Crystal  Symmetry  Method  Result  lab value
AgAl5Se5S3  P-43m  HSE  computed least direct gap 2.29 eV; computed band gap with spin-orbit coupling 2.18 eV; density 4.23 g/cm³; energy above competing phases 31 meV/atom  -
La6Bi8O21 (lanthanum bismuth oxide)  #12  HSE  computed least direct gap 3.63 eV; density 7.16 g/cm³; energy above competing phases 35 meV/atom  -
CsMgScSe2S  #11  HSE  computed least direct gap 3.00 eV; computed band gap with spin-orbit coupling 2.94 eV  -
InAs3O9  #14  HSEsol  computed least direct gap 4.98 eV; computed band gap with spin-orbit coupling 4.84 eV; density 3.76 g/cm³; energy above competing phases 42 meV/atom  -
Ti2RuO6 (titanium ruthenium oxide)  #136  r2SCAN+U  computed least direct gap 0.65 eV  -
LiGeBO4  I-4  HSE  computed least direct gap 7.06 eV; computed band gap with spin-orbit coupling 6.78 eV  -
ReTeSe  P-1  HSE  computed least direct gap 1.38 eV; computed band gap with spin-orbit coupling 1.13 eV  -
Lu2(CN2)3  #12  r²SCAN  computed least direct gap 4.25 eV  -
BiB3S6  #205  HSE  computed least direct gap 2.15 eV  -
CuAlGe2N4  Pc  HSE  computed least direct gap 2.47 eV; computed band gap with spin-orbit coupling 2.46 eV  -
NaPdVO4  P4122  HSE  computed least direct gap 2.46 eV  -
GaOF  #59  HSE  computed least direct gap 5.01 eV; computed band gap with spin-orbit coupling 5.01 eV  -
Cd4B6O13  #217  HSE  computed least direct gap 4.31 eV  -
TlBi15O8F32  #1  HSE  computed least direct gap 4.23 eV  -
Mn2Ga3Se6 (manganese gallium selenide)  #12  HSE  computed least direct gap 1.59 eV  -
ScZr2O4N  Cmcm  HSE  computed least direct gap 4.73 eV  -
Cu2Ga2Te3S  #5  HSE  computed least direct gap 1.48 eV  -
delafossite AgScO2  #166  HSE  computed least direct gap 4.16 eV; computed band gap with spin-orbit coupling 3.50 eV  optical gap 3.8 eV (powder, diffuse reflectance)
Ba2Si3O8  P21  HSE  computed least direct gap 6.28 eV  -
Ba3WN4 (barium tungsten nitride)  #61  HSE  computed least direct gap 2.93 eV  -
GaO (gallium oxide)  #61  HSE  computed least direct gap 3.11 eV  -
GaAl4As5 (gallium aluminum arsenide)  #36  HSE  computed least direct gap 2.27 eV; computed band gap with spin-orbit coupling 2.14 eV  -
ilmenite NaBiO3  -  r2SCANh  computed least direct gap 2.69 eV; density 6.57 g/cm³  density 6.5 g/cm³ (given as relative density)
HgV2O6 (mercury vanadium oxide)  #2  HSE  computed least direct gap 3.83 eV  -